DFT results

DFT (PBEsol) predicts that AlLu in No. 221 (uniaxial [001] strain of -1.6%) has a density of states within about 0.2 eV of the Fermi level of 0.400 states/eV per atom, a mean Fermi velocity of 6.352 10⁵ m/s, an energy relative to the unstrained cell of 0.560 meV/atom and a uniaxial stress, positive in tension of -0.606 GPa.
GFN1-xTB (tight binding) gives Ga4As3Sb in P3m1 (remark: without LO-TO splitting) a highest zone-center phonon of 239 cm⁻¹.
WC predicts that Zn₄HfSc₃ in No. 123 has a density of states within about 0.2 eV of the Fermi level of 0.902 states/eV per atom.
HSE06 hybrid DFT gives BaMgAsBr in P4/nmm a formation energy of -1.5 eV per atom.
r2SCAN meta-GGA predicts that ScKPo₂ in No. 194 has a hole mass (harmonic mean over directions) of 0.278 m_e.
rVV10 predicts that Au₂SiS₃ in No. 36 has a bulk modulus of 27 GPa.
vdW-DF2 gives BC8 silicon (biaxially strained by -1% in the (111) plane) a volume of 20 Å³ per atom. In experiments on unstrained Si (Ia-3), the volume is 18.26 Å³/atom (diffraction).
PET-OMat-S (machine-learned potential) predicts that ordered W₀.₄Mo₀.₆ in No. 166 (remark: without LO-TO splitting) has a highest zone-center phonon of 236 cm⁻¹.
DFT (PBEsol) predicts that AgGa3P2Se2 in P-4m2 has an electron effective mass of 0.07 electron masses.
HSE06 hybrid DFT predicts that CaCd2ZnSe4 in R3m (at 4 GPa) has a calculated smallest direct gap of 1.878 eV.
MACE-MPA-0 (machine-learned potential) gives YAuSn in P63mc a volume of 24 Å³ per atom. In experiments on it, the volume is 22.87 Å³/atom (diffraction).
AM05 predicts that Ir₂Zr₂Ca in No. 69 has a calculated band gap of 0.0 eV.
DD-r2SCANH predicts that BiTaNa₂O₆ in No. 146 (+1.6% (0001) biaxial strain, out-of-plane dimension fixed) has a calculated band gap of 2.9 eV.
SOGGA gives Fr3CsBr4Cl4 in Amm2 a volume of 41 Å³ per atom.
DFT (PBEsol) predicts that HgZnS2 in Pna21 has a formation energy of -0.5 eV per atom.
r2SCAN meta-GGA predicts that ordered Mg₀.₆Zn₀.₄S in No. 119 has a volume of 21 Å³ per atom.
PET-OMat-S (machine-learned potential) gives Ni2In-type CoMnGe (biaxially strained by +1.6% in the (101̄0) plane) a lowest optical phonon at the zone centre (negative if imaginary) of 87.24 cm⁻¹.
DFT (PBEsol) predicts that Ga₂AlIn₂P₄As in No. 8 has a hole mass (harmonic mean over directions) of 0.331 m_e, a shear modulus (Hill average) of 40.29 GPa, a Young's modulus (Hill average) of 102.3 GPa, a highest zone-centre vibration of the computed cell of 421.3 cm⁻¹, an energy of mixing from In2Al3P4As and In2Ga3P4As in the Imm2 structure of -0.930 meV/atom and a Poisson's ratio (Hill average) of 0.270.
r2SCAN+D3(BJ) predicts that Nb₄C₂SeSTe₂ in No. 8 (biaxially strained by +1% in the (100) plane) has a lattice constant a of 19.33 Å, a lattice constant b of 3.383 Å, a lattice constant c of 5.851 Å, a density of 6.938 g/cm³, a mean distance to the nearest neighbour of 2.424 Å and a shortest distance from Se to its first shell of neighbours of 2.615 Å.
r2SCAN meta-GGA predicts that RuTaBaAs₂ in No. 119 has a resistivity times mean free path, ρλ (along c) of 95.27 10⁻¹⁶ Ω m².
DFT (PBEsol) predicts that ScYLa₂O₆ in No. 1 has a formation energy of -3.5 eV per atom.
LC-ωPBE predicts that nickel metavanadate (NiV₂O₆) in No. 12 has a magnetic moment of 0.2 μB per atom.
HSE06 hybrid DFT predicts that SnLi₂MgSe₄ in No. 82 has a hole mass (harmonic mean over directions) of 0.600 m_e.
rSCAN gives CdTa₂C in No. 194 a formation energy of -0.4 eV per atom.